Formula, Space group, Case, Method, Average volume per atom [Å³/atom], experiment
ordered Ga₀.₅Al₀.₅As₀.₅P₀.₅, #6, 1 + 1 superlattice, DFT-PBEsol, 21.5, -
ordered Ta₀.₅Nb₀.₅WS₂Se₂, #6, 1 + 1 superlattice, PBE+D3(BJ), 19.2, -
ordered Hf₀.₅Ti₀.₅NbN₂, #10, -, DFT-PBE, 10.7, -
wurtzite AlN, P63mc, -, PBE+D3, 10.5, volume 10.43 Å³/atom (diffraction)